First-principles data

## ScAuGa (P-62m)
PET-OMAD-S (machine-learned potential) results
shear modulus (Hill average): 48.20 GPa
Young's modulus (Hill average): 125.8 GPa
energy relative to the P-6m2 structure: 2.65 meV/atom
Poisson's ratio (Hill average): 0.305
longitudinal speed of sound in a polycrystal: 4.209 km/s
transverse speed of sound in a polycrystal: 2.228 km/s

## Cd2SnS3 (P-3m1)
PET-MAD-S 1.6 (machine-learned potential) results
shear modulus (Hill average): 30.06 GPa
Young's modulus (Hill average): 78.73 GPa
elastic constant C11: 107.2 GPa
elastic constant C12: 49.47 GPa
elastic constant C13: 49.77 GPa
elastic constant C33: 108.1 GPa

## ScSbGa2O6 (R3)
MACE-MPA-0 (machine-learned potential) results
shear modulus (Hill average): 30.09 GPa
Young's modulus (Hill average): 82.77 GPa
elastic constant C11: 211.4 GPa
elastic constant C12: 128.1 GPa
elastic constant C13: 52.54 GPa
elastic constant C33: 149.8 GPa

## Sr2SnTe3 (P-3m1)
MACE-MPA-0 (machine-learned potential) results
shear modulus (Hill average): 20.98 GPa
Young's modulus (Hill average): 52.71 GPa
elastic constant C11: 64.45 GPa
elastic constant C12: 19.70 GPa
elastic constant C13: 26.25 GPa
elastic constant C33: 51.55 GPa

## dipotassium pentasulfide (K2S5) (C2/m)
r2SCAN results
shear modulus (Hill average): 12.94 GPa
Young's modulus (Hill average): 32.70 GPa
Poisson's ratio (Hill average): 0.263
longitudinal speed of sound in a polycrystal: 4.213 km/s
transverse speed of sound in a polycrystal: 2.388 km/s

## ZrTeHI (R3m)
PET-OMat-S+D3(BJ) (machine-learned potential) results
shear modulus (Hill average): 27.81 GPa
Young's modulus (Hill average): 69.04 GPa
elastic constant C11: 121.8 GPa
elastic constant C12: 29.97 GPa
elastic constant C13: 15.67 GPa
elastic constant C33: 60.80 GPa

## antifluorite dimagnesium germanide
PBEsol results
shear modulus (Hill average): 43.37 GPa
Young's modulus (Hill average): 102.2 GPa
elastic constant C11: 112.4 GPa
elastic constant C12: 23.26 GPa
elastic constant C44: 42.60 GPa
Poisson's ratio (Hill average): 0.178
experiment: shear modulus = 46.9 GPa (single crystal, isotropic average of measured single-crystal elastic constants), C11 = 117.9 GPa, C12 = 23 GPa, C44 = 47 GPa (single crystal, 298 K, adiabatic)

## Pt4CoNi5 (P4/mmm)
PBEsol results
shear modulus (Hill average): 104.7 GPa
Young's modulus (Hill average): 275.5 GPa
elastic constant C11: 415.9 GPa
elastic constant C12: 154.2 GPa
elastic constant C13: 201.5 GPa
elastic constant C33: 302.4 GPa